Computed values

[PBE+U] GdCsF4 [Pnma]: lattice constant a = 6.466 Å, lattice constant b = 3.764 Å, lattice constant c = 17.06 Å
[r2SCAN meta-GGA] TiAl2CaO6 [R32]: lattice constant a = 5.132 Å, lattice constant c = 12.66 Å, density = 4.104 g/cm³, mean distance to the nearest neighbour = 1.891 Å
[DFT (PBE)] Ti3Zr2N5 [C2/m], +1.2% uniaxial strain parallel to [001]: lattice constant a = 10.34 Å, lattice constant b = 3.105 Å, lattice constant c = 7.721 Å, density = 6.111 g/cm³, mean distance to the nearest neighbour = 2.133 Å, shortest distance from Zr to its first shell of neighbours = 2.203 Å
[DFT (PBE)] rhombohedral barium titanium oxide, at a pressure of 15 GPa: lattice constant a = 5.559 Å, lattice constant c = 6.809 Å, density = 6.376 g/cm³, mean distance to the nearest neighbour = 2.102 Å, shortest distance from Ba to its first shell of neighbours = 2.764 Å, longest distance from Ba to its first shell of neighbours = 2.796 Å [expt.: BaTiO3 (P4mm) at ambient pressure: density 6.017 g/cm³ (theoretical (fully dense) density); BaTiO3 (R3m) at ambient pressure: a = 5.655, c = 6.955 Å (diffraction)]
[DFT (PBE)] FeKSSe [Cc], biaxial ε∥ = +3.6%, (001) plane (remark: not the ground state): lattice constant a = 7.431 Å, lattice constant b = 11.97 Å, lattice constant c = 5.446 Å, density = 3.075 g/cm³, mean distance to the nearest neighbour = 2.502 Å, shortest distance from Se to its first shell of neighbours = 2.335 Å
[PBE+U] TlV7O12 [C2/m]: lattice constant a = 10.49 Å, lattice constant b = 7.636 Å, lattice constant c = 7.576 Å, β of the conventional cell = 133.6 °
[DFT (PBE)] Al8Mn4V [I4/mmm]: lattice constant a = 8.520 Å, lattice constant c = 5.140 Å
[PBE+U] PrMn3B4O12 [R32]: lattice constant a = 9.730 Å, lattice constant c = 7.856 Å
[DFT (PBEsol)] Cu2TiWO6 [R3], at 6 GPa: lattice constant a = 5.059 Å, lattice constant c = 13.80 Å, density = 7.406 g/cm³, mean distance to the nearest neighbour = 1.903 Å, mean distance from the Cu site to its 6 nearest neighbours = 2.134 Å
[DFT (PBE)] Nb2CN [Pmmm]: lattice constant a = 3.139 Å, lattice constant b = 6.311 Å, lattice constant c = 8.925 Å, density = 7.957 g/cm³, mean distance to the nearest neighbour = 2.206 Å
[DFT (PBEsol)] In4CuAg [I422]: lattice constant a = 6.775 Å, lattice constant c = 5.345 Å, density = 8.536 g/cm³, mean distance to the nearest neighbour = 2.812 Å, shortest distance from Cu to its first shell of neighbours = 2.673 Å, longest distance from Cu to its first shell of neighbours = 2.881 Å
[r²SCAN+D3(BJ)] GaIn2Se2S2 [P3m1], at a pressure of 8 GPa: lattice constant a = 3.788 Å, lattice constant c = 12.49 Å, density = 5.580 g/cm³, mean distance to the nearest neighbour = 2.417 Å, shortest distance from In to its first shell of neighbours = 2.465 Å, longest distance from In to its first shell of neighbours = 2.705 Å
[DFT (PBEsol)] Mn2NiS2Se [P3m1], -1% biaxial strain in the (11-20) plane (remark: doubtful): lattice constant a = 3.472 Å, lattice constant c = 8.473 Å, density = 5.800 g/cm³, mean distance to the nearest neighbour = 2.389 Å, shortest distance from Ni to its first shell of neighbours = 2.262 Å, longest distance from Ni to its first shell of neighbours = 2.267 Å
[DFT (PBE)] Cd2SSe [R-3m], biaxial ε∥ = -0.8%, (0001) plane: lattice constant a = 3.943 Å, lattice constant c = 19.65 Å, density = 6.325 g/cm³, mean distance to the nearest neighbour = 2.786 Å, shortest distance from Se to its first shell of neighbours = 2.841 Å, longest distance from Se to its first shell of neighbours = 2.841 Å
[DFT (PBEsol)] Sc5AlN6 [C2/m], -1% biaxial strain in the (001) plane: lattice constant a = 16.02 Å, lattice constant b = 3.088 Å, lattice constant c = 5.437 Å, density = 4.383 g/cm³, mean distance to the nearest neighbour = 2.165 Å, shortest distance from N to its first shell of neighbours = 2.105 Å
[DFT (PBE)] Nb3MoCo12 [P4/mmm], +2% biaxial strain in the (001) plane: lattice constant a = 7.383 Å, lattice constant c = 3.550 Å, density = 9.284 g/cm³, mean distance to the nearest neighbour = 2.545 Å, shortest distance from Mo to its first shell of neighbours = 2.528 Å, longest distance from Mo to its first shell of neighbours = 2.574 Å
[PBE+D3(BJ)] BiNbSe4 [P2/m]: lattice constant a = 5.759 Å, lattice constant b = 3.722 Å, lattice constant c = 6.952 Å, density = 6.889 g/cm³, mean distance to the nearest neighbour = 2.643 Å, β of the conventional cell = 92.38 °
[DFT (PBEsol)] CdSrSbF [P4/nmm]: lattice constant a = 4.421 Å, lattice constant c = 9.365 Å, density = 6.182 g/cm³, mean distance to the nearest neighbour = 2.710 Å
[DFT (PBE)] Hf3Se5Te, sheet: lattice constant a = 3.804 Å, lattice constant b = 19.75 Å, mean distance to the nearest neighbour = 2.698 Å, height between the outermost atoms = 3.459 Å, shortest distance from Hf to its first shell of neighbours = 2.665 Å, longest distance from Hf to its first shell of neighbours = 2.910 Å
[DFT (PBEsol)] AlGaIn2O6 [R3]: lattice constant a = 5.202 Å, lattice constant c = 13.58 Å, density = 6.613 g/cm³, mean distance to the nearest neighbour = 1.956 Å, shortest distance from Al to its first shell of neighbours = 1.893 Å, longest distance from Al to its first shell of neighbours = 1.994 Å
[PBE+D3(BJ)] Mo4WS10 [Cm], biaxial ε∥ = +1%, (100) plane: lattice constant a = 14.97 Å, lattice constant b = 3.185 Å, lattice constant c = 11.01 Å, density = 5.630 g/cm³, mean distance to the nearest neighbour = 2.400 Å, shortest distance from Mo to its first shell of neighbours = 2.396 Å
[DFT (PBEsol)] Ni2MnScP2 [Pmn2_1], biaxial ε∥ = +2%, (001) plane: lattice constant a = 3.685 Å, lattice constant b = 6.116 Å, lattice constant c = 6.790 Å, density = 6.061 g/cm³, mean distance to the nearest neighbour = 2.346 Å, shortest distance from Sc to its first shell of neighbours = 2.545 Å
[r2SCAN meta-GGA] Cd6TeS3Se2 [Cm], biaxial ε∥ = +0.5%, (001) plane: lattice constant a = 15.96 Å, lattice constant b = 4.327 Å, lattice constant c = 10.15 Å, density = 5.196 g/cm³, mean distance to the nearest neighbour = 2.603 Å, shortest distance from S to its first shell of neighbours = 2.554 Å
[DFT (PBEsol)] VGaCGe [P3m1], at a pressure of 3 GPa: lattice constant a = 3.122 Å, lattice constant c = 14.04 Å, density = 5.754 g/cm³, mean distance to the nearest neighbour = 2.084 Å, shortest distance from C to its first shell of neighbours = 1.746 Å, longest distance from C to its first shell of neighbours = 2.004 Å